Simulation summary

Crystal & Symmetry & Case & Functional & Calculated minimum vertical band gap [eV] & observed \\
\hline
SbCuS₂ & P3m1, No. 156 & - & GW (G₀W₀@PBEsol) & 0.380 & SbCuS2 (phase not stated): smallest direct gap 1.69 eV (4 K, optical absorption) \\
cubic ZnS & - & +1.6% biaxial strain in the (001) plane, other dimensions held & GGA-PBEsol & 1.922 & unstrained ZnS (sphalerite, F-43m): band gap 3.6 eV \\
cubic BAs & - & -2.4% biaxial strain in the (001) plane & r²SCAN & 3.290 & unstrained BAs (zinc blende, F-43m): smallest direct gap 4.12 eV (300 K, spectroscopic ellipsometry) \\
Bi₂YO₄I & P4/mmm, No. 123 & - & HSE06@PBE & 2.856 & - \\
AlH3 & R-3c & at 3 GPa & GW (G₀W₀@PBE) & 5.020 & AlH3 (R-3c) at ambient pressure: optical gap 3.72 eV (powder, UV-vis diffuse reflectance absorption edge) \\
cubic Li₃Sb & - & +3.6% shear strain between [001] and [110] & LDA (VWN) & 2.099 & Li3Sb (Fm-3m): smallest direct gap 3.1 eV (film, optical) \\
rutile SnO₂ & - & +4.5% biaxial strain in the (001) plane & HSE06@PBE & 2.323 & unstrained SnO2 (P42/mnm): band gap 3.3 eV (powder, diffuse-reflectance absorption edge) \\
Al₂InP₂As & I-4m2, No. 119 & +3% biaxial strain in the (001) plane & HSE06@PBE & 2.257 & - \\
HgNa₂O₂ & I4/mmm, No. 139 & - & HSE06@PBE & 3.226 & - \\
2H-SnS₂ & - & - & HSE & 2.380 & smallest direct gap 2.88 eV (CdI2 type (C6), direct transition, optical absorption) \\
wurtzite SiC & - & +3% biaxial strain in the (0001) plane, other dimensions held & revPBE & 3.902 & unstrained SiC (cubic, F-43m): smallest direct gap 6.0 eV (300 K) \\
cubic BiLi₃ & Fm-3m, No. 225 & - & GW (G₀W₀@PBE) & 1.782 & - \\
ordered GaP₀.₇₅As₀.₂₅ & P-4m2, No. 115 & - & GW (G₀W₀@PBE) & 2.124 & - \\
wurtzite GaN & - & at 12 GPa & GW (G₀W₀@PBE) & 3.546 & GaN (2H, P63mc) at ambient pressure: band gap 3.4 eV \\
TaKO₃ & Pm-3m, No. 221 & -4.5% uniaxial strain along [001] & r²SCAN & 3.180 & unstrained TaKO3 (Pm-3m): smallest direct gap 4.35 eV (single crystal, spectroscopic ellipsometry) \\
rutile-type SiO₂ & - & at 7.5 GPa & GW (G₀W₀@PBE) & 8.384 & SiO2 (P42/mnm) at ambient pressure: optical gap 8.75 eV (single crystal, 290 K, optical absorption threshold) \\